First-principles data

Crystal  Symmetry  Functional  Remark  Result  experimental value
vulcanite CuTe  Pmmn  SCAN  -  lattice constant a 3.214 angstrom; b-axis length 3.942 angstrom; lattice parameter c 7.321 angstrom  a = 3.154, b = 4.093, c = 6.962 Å (vulcanite, orthorhombic Pmmn, on the paper's own axes)
C2 Co1 Lu1  Amm2  HSEsol  -  lattice constant a 3.382 angstrom; b-axis length 4.397 angstrom; lattice parameter c 5.916 angstrom  a = 3.421, b = 4.488, c = 5.989 Å (295 K, powder X-ray diffraction, on the paper's own axes)
B20 PtAl  -  RPBE  -  lattice constant a 4.944 angstrom  a = 4.864 Å (FeSi type (B20))
Cs2 Hg1 Se8 Sn3  P2₁2₁2₁  revPBE  it relaxed far from the starting structure  lattice constant a 8.358 angstrom; b-axis length 15.017 angstrom; lattice parameter c 19.449 angstrom  a = 7.92, b = 12.666, c = 18.538 Å (293 K, diffraction, on the paper's own axes)
Cu1 In1 Te2  I4̄2d  SCAN  -  lattice constant a 6.209 angstrom; lattice parameter c 12.382 angstrom  a = 6.161 Å (chalcopyrite)
Cu  Fm-3m  BLYP  -  lattice constant a 3.702 angstrom  a = 3.614 Å
orthorhombic SrPbO3  Pnma  r2SCAN0  -  lattice constant a 5.929 angstrom; b-axis length 8.277 angstrom; lattice parameter c 5.823 angstrom  a = 5.954 Å (powder, diffraction, on the paper's own axes)
MnI2  P-3m1  HSE06  -  lattice constant a 4.170 angstrom; lattice parameter c 7.632 angstrom  a = 4.16, c = 6.82 Å (CdI2 type)
Bi1 Er1 O9 W2  Pnma  r2SCAN0  -  lattice constant a 31.668 angstrom; b-axis length 5.593 angstrom; lattice parameter c 3.920 angstrom  a = 32.112, b = 5.64, c = 3.958 Å (293 K, diffraction, on the paper's own axes)
Ga1 P1  -  vdW-DF-cx  -  lattice constant a 5.457 angstrom  a = 5.45 Å (zincblende, 300 K)
orthorhombic PdSe2  Pbca  AM05  -  lattice constant a 5.720 angstrom; b-axis length 5.861 angstrom; lattice parameter c 8.058 angstrom  a = 5.72, b = 5.8, c = 7.67 Å (diffraction, on the paper's own axes)
bcc Li  -  rVV10  -  lattice constant a 3.407 angstrom  a = 3.509 Å (bcc, 293 K)
TaCl3  C2/m  PBE0  -  lattice constant a 6.237 angstrom; b-axis length 9.856 angstrom; lattice parameter c 7.150 angstrom; lattice parameter β 99.94 °  -
auricupride (Cu₃Au)  -  vdW-DF2  -  lattice constant a 3.923 angstrom  a = 3.749 Å (Cu3Au I, single crystal, 298 K, X-ray diffraction)
1T-VSe2  P-3m1  revTPSS  -  lattice constant a 3.313 angstrom; lattice parameter c 6.347 angstrom  a = 3.36, c = 6.13 Å (CdI2 type (C6))
α-Cr₂O₃  -  vdW-DF-cx  -  lattice constant a 4.873 angstrom; lattice parameter c 13.734 angstrom  a = 4.96, c = 13.584 Å
Ba2 Gd1 In1 Se5  Cmc2₁  PBEsol  -  lattice constant a 4.262 angstrom; b-axis length 18.657 angstrom; lattice parameter c 13.157 angstrom  a = 4.269, b = 18.79, c = 13.269 Å (153 K, diffraction, on the paper's own axes)
ε-TeI₄  -  revTPSS  it relaxed far from the starting structure  lattice constant a 20.948 angstrom; lattice parameter c 11.796 angstrom  a = 16.12, c = 11.2 Å (tetragonal, X-ray diffraction)
Zr₂SnC MAX phase  P6₃/mmc  r2SCAN+D3  -  lattice constant a 3.358 angstrom; lattice parameter c 14.603 angstrom  a = 3.358, c = 14.57 Å (211 MAX phase)
Br2 Cu1 O2 Sr2  I4/mmm  r2SCAN+D4  -  lattice constant a 3.971 angstrom; lattice parameter c 17.572 angstrom  a = 3.991, c = 17.136 Å (single crystal, single-crystal X-ray diffraction)
β-GaN  -  HSEsol  -  lattice constant a 4.465 angstrom  a = 4.52 Å (3C, 298 K)
As1 Cl1 Hg3 S4  P6₃mc  PBEsol  -  lattice constant a 7.445 angstrom; lattice parameter c 8.964 angstrom  a = 7.451, c = 9.003 Å (hexagonal)
InBr  Cmcm  optB86b-vdW  -  lattice constant a 4.494 angstrom; b-axis length 12.272 angstrom; lattice parameter c 4.602 angstrom  a = 4.46, b = 12.39, c = 4.73 Å (diffraction, on the paper's own axes)
tolbachite (CuCl₂)  C2/m  HSE06+D3  -  lattice constant a 6.798 angstrom; b-axis length 3.289 angstrom; lattice parameter c 6.514 angstrom; lattice parameter β 119.43 °  a = 6.897, b = 3.296, c = 6.816 Å (monoclinic layered, 293 K, x-ray powder diffraction, on the paper's own axes)
FeSi-type CrSi  -  BEEF-vdW  -  lattice constant a 4.595 angstrom  a = 4.629 Å (B20 (FeSi type), X-ray diffraction)
h-YMnO₃  P6₃cm  revPBE+D3  -  lattice constant a 6.106 angstrom; lattice parameter c 11.502 angstrom  a = 6.139, c = 11.426 Å (single crystal, powder X-ray diffraction of ground crystal)
CsGeB3O7  Pna21  r2SCAN  -  lattice constant a 9.592 angstrom; b-axis length 9.866 angstrom; lattice parameter c 7.030 angstrom  a = 9.542, b = 9.823, c = 7.009 Å (293 K, diffraction, on the paper's own axes)
In2 Li2 S6 Si1  Cc  revPBE+D3  -  lattice constant a 11.933 angstrom; b-axis length 6.805 angstrom; lattice parameter c 11.957 angstrom; lattice parameter β 110.75 °  a = 12.074, b = 7.022, c = 12.08 Å (single crystal, 296 K, single-crystal diffraction, on the paper's own axes)
ferberite (FeWO₄)  -  PBE0  -  lattice constant a 4.752 angstrom; b-axis length 5.724 angstrom; lattice parameter c 4.966 angstrom; lattice parameter β 89.76 °  a = 4.742, b = 5.716, c = 4.971 Å (single crystal, 300 K, single-crystal XRD, on the paper's own axes)
gamma TiAl  -  PBE0  -  lattice constant a 2.812 angstrom; lattice parameter c 4.114 angstrom  TiAl (tetragonal P4/mmm): a = 2.826, c = 4.074 Å (phase in multiphase Dy-doped Ti-Al alloy, XRD Rietveld refinement)
Cs1 Ge1 Se4 Sm1  P2₁2₁2₁  AM05  -  lattice constant a 6.775 angstrom; b-axis length 7.086 angstrom; lattice parameter c 18.625 angstrom  a = 6.707, b = 7.067, c = 18.334 Å (298 K, diffraction, on the paper's own axes)
yuanjiangite (AuSn)  -  SCAN  -  lattice constant a 4.308 angstrom; lattice parameter c 5.543 angstrom  a = 4.323, c = 5.517 Å (δ)